{"compound": "(10-10)-oriented FeCo3 surface", "space_group": "P-3m1, no. 164", "system": "film 4.2 angstroms in thickness", "method": "DFT-PBEsol", "net magnetization [Bohr magnetons per atom]": 1.95}
{"compound": "(100)-oriented vanadium(IV) oxide surface", "space_group": "P-1, no. 2", "system": "film 9.2 angstroms in thickness", "method": "DFT (r2SCAN)", "net magnetization [Bohr magnetons per atom]": 0.33}
{"compound": "HfCoGe", "space_group": "P-62m, no. 189", "method": "DFT (r2SCAN)", "net magnetization [Bohr magnetons per atom]": 0.39}
{"compound": "SrCrF6", "space_group": "R-3m", "system": "(11-20) surface, 7.1 Å film", "method": "DFT-PBEsol", "net magnetization [Bohr magnetons per atom]": 0.25}
{"compound": "Sr3MnN3", "space_group": "P63/m", "method": "HISS", "net magnetization [Bohr magnetons per atom]": 0.29}
{"compound": "Ba2CoN2", "space_group": "C2/m, no. 12", "method": "DFT (r2SCAN)", "net magnetization [Bohr magnetons per atom]": 0.24}
{"compound": "FeCoNi", "space_group": "P4/mmm, no. 123", "method": "DFT-PBEsol", "net magnetization [Bohr magnetons per atom]": 1.55, "measured": "Fe0.333Co0.333Ni0.333 (alloy, Fm-3m): saturation moment per atom = 1.702 μB (5 K, SQUID magnetometry)"}
{"compound": "PrLiIn5", "space_group": "P4/mmm, no. 123", "method": "HSE12s", "net magnetization [Bohr magnetons per atom]": 0.29}
{"compound": "(100)-oriented PuPd2Si2 surface", "space_group": "I4/mmm, no. 139", "system": "film 8.1 angstroms in thickness", "method": "TASK", "remark": "not the ground state", "net magnetization [Bohr magnetons per atom]": 1.19}
{"compound": "(010)-oriented V2Ti2O7 surface", "space_group": "P-1, no. 2", "system": "film 10.0 angstroms in thickness", "method": "DFT-PBEsol", "net magnetization [Bohr magnetons per atom]": 0.36}
{"compound": "Co5NiCu10", "space_group": "Amm2, no. 38", "method": "DFT (r2SCAN)", "net magnetization [Bohr magnetons per atom]": 0.62}
{"compound": "(0001)-oriented MnCo3 surface", "space_group": "R-3m, no. 166", "system": "film 3.9 angstroms in thickness", "method": "DFT (r2SCAN)", "net magnetization [Bohr magnetons per atom]": 2.33}
{"compound": "CrFe3Ir4", "space_group": "I4/mmm", "method": "DFT-PBEsol", "remark": "doubtful", "net magnetization [Bohr magnetons per atom]": 0.59}
{"compound": "(100)-oriented TaFeSi surface", "space_group": "Pnma, no. 62", "system": "film 9.2 angstroms in thickness", "method": "DFT (r2SCAN)", "net magnetization [Bohr magnetons per atom]": 0.63}
{"compound": "(110)-oriented MnAlSi surface", "space_group": "I4mm, no. 107", "system": "film 6.4 angstroms in thickness", "method": "vdW-DF-C09", "net magnetization [Bohr magnetons per atom]": 0.44}
{"compound": "Ta2CrS6", "space_group": "P-31m, no. 162", "method": "HSE06+D3(BJ)", "net magnetization [Bohr magnetons per atom]": 0.22}
{"compound": "(110)-oriented MgSc2Fe surface", "space_group": "P4/mmm, no. 123", "system": "film 4.4 angstroms in thickness", "method": "DFT (LDA)", "net magnetization [Bohr magnetons per atom]": 0.34}
{"compound": "(100)-oriented La3Fe2N3P2 surface", "space_group": "I4/mmm, no. 139", "system": "film 5.6 angstroms in thickness", "method": "hybrid DFT (HSE06)", "net magnetization [Bohr magnetons per atom]": 0.48}
{"compound": "TaFeIr6", "space_group": "Pmma, no. 51", "method": "DFT (r2SCAN)", "remark": "not the ground state", "net magnetization [Bohr magnetons per atom]": 0.48}
{"compound": "Pd2Ni3", "space_group": "R-3m, no. 166", "method": "DFT-PBEsol", "net magnetization [Bohr magnetons per atom]": 0.53}
{"compound": "(11-20)-oriented Mn2SnF6 surface", "space_group": "P-31m, no. 162", "system": "film 11.1 angstroms in thickness", "method": "r2SCAN+rVV10", "net magnetization [Bohr magnetons per atom]": 1.11}
{"compound": "(110)-oriented FeRh5Ga4 surface", "space_group": "P4/mmm, no. 123", "system": "film 8.4 angstroms in thickness", "method": "BEEF-vdW", "net magnetization [Bohr magnetons per atom]": 0.42}
{"compound": "(10-11)-oriented IrCo surface", "space_group": "P-3m1, no. 164", "system": "film 4.4 angstroms in thickness", "method": "DFT (r2SCAN)", "net magnetization [Bohr magnetons per atom]": 1.30}
{"compound": "PdNi4Cu4", "space_group": "I4/mmm", "system": "(001) surface, 5.3 Å film", "method": "optPBE-vdW", "net magnetization [Bohr magnetons per atom]": 0.24}